{"compound": "MnReRh4Al6", "space_group": "I4/mmm", "method": "revTPSS", "magnetization M [Bohr magnetons per atom]": 0.26}
{"compound": "K₂NaInF₆", "space_group": "I4/m", "method": "DFT-HSE06", "minimum optical phonon frequency ω_min at the Γ point (imaginary modes negative) [cm-1]": -31.52}
{"compound": "ZrOsIrAl", "space_group": "F4̄3m", "method": "DFT (LDA)", "remark": "doubtful: the gap is so narrow that the bands may be inverted", "hole effective mass (harmonic mean over directions) [m₀]": 0.117}
{"compound": "Ca₂CuGa", "space_group": "Fm3̄m", "method": "SCAN", "electronic DOS in a window of about ±0.2 eV centered on the Fermi energy [states/eV per atom]": 0.602, "average vF [10⁵ m/s]": 6.590}
{"compound": "MgNi₂AuN", "space_group": "P4/mmm", "method": "PBEsol+DMFT", "calculated E_gap [eV]": 0.00}
{"compound": "K₂PCl₅", "space_group": "I4mm", "method": "DFT-r2SCAN", "total (electronic + ionic) dielectric constant": 9.8}
{"compound": "cubic zinc sulfide", "observed": "volume 19.84 Å³/atom (diffraction)", "method": "DFT-r2SCAN", "volume [Å^3/atom]": 19.5}
{"compound": "VNb₂Pt", "space_group": "P4₂/mmc", "method": "PET-OMat-S (machine-learned potential)", "remark": "without LO-TO splitting", "highest-frequency Γ mode without LO–TO splitting [cm-1]": 323}
{"compound": "TaCu₂Al", "space_group": "Fm3̄m", "method": "DFT (LDA)", "volume [Å^3/atom]": 13.3}
{"compound": "B3 aluminum phosphide", "system": "-0.8% (111) biaxial strain", "method": "DFT-r2SCAN", "E_strained − E_unstrained [meV per atom]": 1.701, "average in-plane stress (tensile positive) [GPa]": -1.669}
{"compound": "Sr₂ZrMnO₆", "space_group": "Fm3̄m", "method": "DFT-PBEsol", "remark": "not the ground state", "formation energy [eV/atom]": -2.89}
{"compound": "Al₄CO₄ (aluminum tetraoxycarbide)", "space_group": "Cmc2₁", "system": "+2.25% axial strain in the [001] direction", "observed": "unstrained Al4CO4 (Cmc21): volume 12.46 Å³/atom (diffraction)", "method": "DFT-HSE06", "volume [Å^3/atom]": 12.5}
{"compound": "1T-platinum diselenide", "system": "+0.5% axial strain in the [112̄0] direction", "observed": "PtSe2 (1T, P-3m1): band gap 0.62 eV (film, bilayer, scanning tunneling spectroscopy)", "method": "HSE12s+SOC", "calculated E_gap [eV]": 0.00}
{"compound": "ZrNiSi", "space_group": "P6̄2m", "method": "DFT-PBEsol", "volume [Å^3/atom]": 14.6}
{"compound": "SrGdZn₂Ga₂", "space_group": "P3̄m1", "method": "DFT-r2SCAN", "remark": "without LO-TO splitting", "highest-frequency Γ mode without LO–TO splitting [cm-1]": 203}
{"compound": "Zr3Co4Ge4", "space_group": "Immm", "system": "-0.8% biaxial strain in the (001) plane", "method": "DFT-PBEsol", "minimum optical phonon frequency ω_min at the Γ point (imaginary modes negative) [cm-1]": 97.97}
{"compound": "brookite (titanium dioxide)", "observed": "volume 10.72 Å³/atom (diffraction)", "method": "N12", "volume [Å^3/atom]": 10.6}
{"compound": "rhombohedral double perovskite Ba₂BiSbO₆", "method": "rev-vdW-DF2", "remark": "doubtful: it includes the strain energy of another functional's geometry", "formation energy [eV/atom]": -2.27}
{"compound": "LiHfIrSi", "space_group": "F-43m", "method": "PET-OMat-S (machine-learned potential)", "formation energy [eV/atom]": -0.82}
{"compound": "AuInAg2", "space_group": "P4/mmm", "method": "DFT-PBEsol", "elastic stiffness constant C33 [GPa]": 112.2, "elastic stiffness constant C44 [GPa]": 31.45, "directionally averaged bare plasma frequency [eV]": 7.806, "Drude plasma frequency for light polarized in the basal plane [eV]": 8.170, "free-carrier plasma energy in the c direction [eV]": 7.022, "direction-averaged resistivity scaling figure of merit (ρ0λ) [10⁻¹⁶ Ω m²]": 10.22}
{"compound": "Na₃CrMo₂O₆", "space_group": "C2/m", "method": "DFT-PBEsol", "remark": "not the ground state", "formation energy [eV/atom]": -1.73}
{"compound": "chalcopyrite silver aluminum sulfide", "observed": "density 3.94 g/cm³ (chalcopyrite), a = 5.707, c = 10.28 Å (chalcopyrite, 298 K)", "method": "DFT-r2SCAN", "mass density [g/cm3]": 3.903, "average nearest-neighbour interatomic distance [Å]": 2.333, "lattice constant a [Å]": 5.723, "cell parameter along the c axis [Å]": 10.34, "average bond length from S to its 4 closest atoms [Å]": 2.410}
{"compound": "Co₂NiZnN", "space_group": "P4/mmm", "method": "r2SCAN+rVV10", "magnetization M [Bohr magnetons per atom]": 0.62}
{"compound": "LiZr3", "space_group": "P63/mmc", "method": "PET-OMAD-S (machine-learned potential)", "elastic stiffness constant C44 [GPa]": 26.50, "Poisson's ratio νH in the Hill approximation": 0.318, "polycrystalline longitudinal sound velocity [km s⁻¹]": 4.416, "transverse sound velocity vt of the polycrystalline aggregate [km s⁻¹]": 2.281, "Debye temperature (elastic) [K]": 278.6}
{"compound": "NbRu5", "space_group": "Cmmm", "method": "DFT-PBEsol", "remark": "without LO-TO splitting", "highest-frequency Γ mode without LO–TO splitting [cm-1]": 237}
{"compound": "HfNb", "space_group": "Fd3̄m", "method": "BEEF-vdW", "electronic DOS in a window of about ±0.2 eV centered on the Fermi energy [states/eV per atom]": 1.692, "average vF [10⁵ m/s]": 4.041}
{"compound": "hexagonal zinc metatitanate", "observed": "formation enthalpy -309.1 kcal/mol (298 K)", "method": "WC", "remark": "doubtful: it includes the strain energy of another functional's geometry", "formation energy [eV/atom]": -2.46}
{"compound": "Sc2HfN", "space_group": "Immm", "system": "-1.2% biaxial strain in the (001) plane", "method": "PET-OMat-S (machine-learned potential)", "volume [Å^3/atom]": 17.8}
{"compound": "TaNiSi", "space_group": "P6̄2m", "method": "DFT-PBEsol", "volume [Å^3/atom]": 13.2}
{"compound": "SrLaPt₂As₂", "space_group": "P3̄m1", "method": "PET-OMat-S (machine-learned potential)", "Hill-averaged shear modulus GH [GPa]": 31.62, "polycrystalline Young's modulus (Hill) [GPa]": 84.11, "elastic stiffness constant C11 [GPa]": 159.9, "elastic stiffness constant C12 [GPa]": 102.8, "elastic stiffness constant C13 [GPa]": 37.79, "elastic stiffness constant C33 [GPa]": 108.2}
{"compound": "ScSb2Se2S2Br", "space_group": "C2/m", "method": "DFT-PBEsol", "hole effective mass (harmonic mean over directions) [m₀]": 0.436, "Hill-averaged shear modulus GH [GPa]": 20.58, "polycrystalline Young's modulus (Hill) [GPa]": 51.14, "highest zone-center phonon frequency of the computed cell [cm-1]": 285.7, "enthalpy of mixing ΔH_mix from the C2/m end members ScSb₂S₄Br and ScSb₂Se₄Br [meV per atom]": -12.81, "Poisson's ratio νH in the Hill approximation": 0.242}
{"compound": "HfSi₂ (hafnium disilicide)", "space_group": "P6₂22", "observed": "HfSi2 (Cmcm): volume 16.23 Å³/atom (diffraction)", "method": "DFT-HSE06", "volume [Å^3/atom]": 16.0}